DFT results

PBEsol gives Ge3Si7 (R3m) a lattice parameter a of 3.889 Å, a lattice constant c of 47.60 Å, a density of 3.312 g/cm3, a ⟨dNN⟩ of 2.368 Å, a distance from germanium to the closest atom in its first coordination shell of 2.386 Å and a d_max from Ge to its first coordination shell of 2.448 Å.

PBE gives Al₂PSb (R3m, #160) (+3.6% [11̄00]/[112̄0] shear strain) (remark: without LO-TO splitting) a top zone-centre optical mode of 405 cm-1.

In experiments on Ba2PbO4 (I4/mmm) at ambient pressure, the band gap is 1.45 eV (powder, diffuse reflectance). GW (G₀W₀@PBE) gives Ruddlesden-Popper Ba2PbO4 (I4/mmm) (at 20 GPa) a calculated energy gap of 2.72 eV.

PET-OMat-S+D3(BJ) (machine-learned potential) gives GaAlPSb (Pmm2, #25) (biaxial ε∥ = +1%, (010) plane) (remark: without LO-TO splitting) a top zone-centre optical mode of 399 cm-1.